cubic Ag3PO4 / DFT (r2SCAN) / calculated bandgap: 0.57 eV
Cd3S2Se (P3m1), -3% biaxial strain in the (0001) plane, other dimensions held / PBE0@PBE / calculated bandgap: 2.29 eV
Mo3S4Se2, isolated sheet / PBE0@PBE / calculated bandgap: 2.89 eV
ZrTiO4 (Cm), -1.2% biaxial strain in the (010) plane / AM05 / calculated bandgap: 2.90 eV [expt.: unstrained ZrTiO4 (alloy, Pbcn): band gap = 3.65 eV (diffuse reflectance at room temperature)]
FeB-type HfSi / DFT-PBE / calculated bandgap: 0.00 eV
KLiTe (P4/nmm) / HSE03 / calculated bandgap: 3.01 eV
Co4Fe2SbSi (R-3m, No. 166) / DFT-PBE / calculated bandgap: 0.00 eV
ordered Ba0.5Sr0.5HfO3 (P4/mmm, No. 123) / GLLB-SC / calculated bandgap: 6.66 eV
Pt3CoSi4 (Pm, No. 6), +1.5% [010]/[001] shear strain / DFT (r2SCAN) / calculated bandgap: 0.00 eV
NdOBr (Cmme, No. 67), uniaxial strain ∥ [100]: +1.5%, transverse dimensions constant / PBE0 / calculated bandgap: 5.27 eV
Zr4CSb4 (I4/mmm, No. 139) / HSEsol / calculated bandgap: 0.00 eV
beta-GaS, (0001) in-plane biaxial strain of +1.5% / DFT (LDA) / calculated bandgap: 1.07 eV [expt.: unstrained GaS (P63/mmc): band gap = 2.5 eV]